Calculated properties

When Sr2MgSi2O7 (P-421m) is measured, the volume is 13.81 Å³/atom (293 K, diffraction). r2SCAN+rVV10 gives Sr-åkermanite (Sr2MgSi2O7) (P-421m, tetragonal) a volume of 14 Å³/atom.

r2SCAN predicts that zinc-blende BeSe has a volume of 17 Å³/atom.

rev-vdW-DF2 predicts that BiTeI (P3m1) has a volume of 38 Å³/atom.

Experimentally, Be3Al2Si6O18 (P6/mcc) has a volume of 11.63 Å³/atom (diffraction). vdW-DF-cx predicts that Be3Al2Si6O18 (P6/mcc) has a volume of 12 Å³/atom.

rev-vdW-DF2 predicts that CdSiP2 chalcopyrite has a volume of 21 Å³/atom.

When Rb2Zn3(SeO3)4 (P21/c) is measured, the volume is 17.32 Å³/atom (293 K, diffraction). PBE gives Rb2Zn3(SeO3)4 (P21/c) a volume of 19 Å³/atom.

In the lab, Na2MoO4 (Fd-3m) shows a volume of 13.50 Å³/atom (298 K, diffraction). revTPSS gives cubic Na2MoO4 a volume of 14 Å³/atom.

In the lab, Ba6BiB3S12 (P21/c) shows a volume of 25.68 Å³/atom (293 K, diffraction). B3LYP predicts that Ba6BiB3S12 (P21/c, monoclinic) (remark: it relaxed far from the starting structure) has a volume of 28 Å³/atom.

Experiment gives Cs2Ba3(P2O7)2 (P212121) a volume of 17.60 Å³/atom (296 K, diffraction). HSE06 gives Cs2Ba3(P2O7)2 (P212121, orthorhombic) a volume of 18 Å³/atom.

As measured, K2Hg3Sn2S8 (Aea2) has a volume of 27.20 Å³/atom (293 K, diffraction). r2SCAN predicts that K2Hg3Sn2S8 (Aea2, orthorhombic) has a volume of 28 Å³/atom.

Experiment gives NdB6 (Pm-3m) a volume of 10.05 Å³/atom (diffraction). AM05 gives NdB6 (Pm-3m) a volume of 10 Å³/atom.

As measured, Cu2CoSnS4 (I-42m) has a volume of 19.63 Å³/atom (diffraction). r2SCAN+rVV10 predicts that stannite Cu2CoSnS4 has a volume of 19 Å³/atom.

In the lab, AgAlS2 (I-42d) shows a volume of 20.80 Å³/atom (diffraction). PBEsol gives chalcopyrite AgAlS2 (I-42d) a volume of 21 Å³/atom.

In the lab, IrSi3 (P63mc) shows a volume of 13.57 Å³/atom (diffraction). r2SCANh gives IrSi3 (P63mc, hexagonal) a volume of 15 Å³/atom.

As measured, FeSe (P4/nmm) has a volume of 19.65 Å³/atom (293 K, diffraction). OFR2 gives beta-FeSe (P4/nmm, tetragonal) a volume of 21 Å³/atom.

In experiments on NaBr (Fm-3m), the volume is 26.65 Å³/atom (305 K, diffraction). r2SCAN-L gives rock-salt NaBr a volume of 26 Å³/atom.

In the lab, AlVTe2O8 (P21/c) shows a volume of 13.05 Å³/atom (298 K, diffraction). HSE06 gives AlVTe2O8 (P21/c, monoclinic) a volume of 14 Å³/atom.

When K2B4O7 (P-1) is measured, the volume is 11.92 Å³/atom (diffraction). PET-MAD (a learned potential that was trained on r2SCAN), at its own relaxed structure and not DFT's predicts that K2B4O7 (P-1) has a volume of 12 Å³/atom.

optB88-vdW predicts that HfAg (P4/nmm, tetragonal) has a volume of 19 Å³/atom.

Measurements on Tl2TeBr6 (P4/mnc) find a volume of 33.10 Å³/atom (diffraction). PBE+D3 gives Tl2TeBr6 (P4/mnc) (remark: D3 may have made this false) a volume of 34 Å³/atom.

LDA predicts that Sr2Bi2O5 (Pnma, orthorhombic) has a volume of 18 Å³/atom.

Experiment gives IrSi (Pnma) a volume of 13.99 Å³/atom (diffraction). r2SCAN-L predicts that orthorhombic IrSi has a volume of 14 Å³/atom.

In experiments on RbCl (Fm-3m), the volume is 35.63 Å³/atom (diffraction). PBE gives rock-salt RbCl (Fm-3m, cubic) a volume of 38 Å³/atom.

When Ba2InSbSe5 (Cmc21) is measured, the volume is 29.56 Å³/atom (153 K, diffraction). optB86b-vdW gives Ba2InSbSe5 (Cmc21, orthorhombic) a volume of 30 Å³/atom.